DFT results

| formula | symmetry | system | experimental value | functional | result |
|---|---|---|---|---|---|
| iron monoxide | Immm, No. 71 | double counting: following, kelvin: 600 | - | PBEsol+DMFT at 600 K, paramagnetic | DMFT spectral gap in the paramagnetic state 2.4 eV; DMFT long-time local moment along one axis in the paramagnetic state, maximum over sites 3.9 Bohr magnetons; maximum DMFT instantaneous local moment √⟨m_z²⟩ 3.87 Bohr magnetons |
| rhombohedral perovskite lanthanum manganese oxide | - | double counting: following, kelvin: 600 | LaMnO3 (orthorhombic perovskite, Pnma): band gap 1.3 eV | PBEsol+DMFT at 600 K, paramagnetic | DMFT spectral gap in the paramagnetic state 0.0 eV; DMFT long-time local moment along one axis in the paramagnetic state, maximum over sites 3.9 Bohr magnetons; maximum DMFT instantaneous local moment √⟨m_z²⟩ 3.99 Bohr magnetons |
| Fe₄ZnB₄ | Immm, No. 71 | double counting: fixed, kelvin: 600 | - | PBEsol+DMFT at 600 K with a fixed double counting, paramagnetic | DMFT spectral gap in the paramagnetic state 0.0 eV; DFT+DMFT mass enhancement factor 2.7; DMFT Sommerfeld coefficient per mole of formula units 101.4 mJ/(mol K²); DMFT long-time local moment along one axis in the paramagnetic state, maximum over sites 1.1 Bohr magnetons; maximum DMFT instantaneous local moment √⟨m_z²⟩ 1.96 Bohr magnetons |
| LuMn3B2 | P6/mmm | double counting: fixed, kelvin: 600 | - | PBEsol+DMFT at 600 K with a fixed double counting, paramagnetic | DMFT spectral gap in the paramagnetic state 0.0 eV; DMFT long-time local moment along one axis in the paramagnetic state, maximum over sites 1.7 Bohr magnetons; maximum DMFT instantaneous local moment √⟨m_z²⟩ 2.45 Bohr magnetons |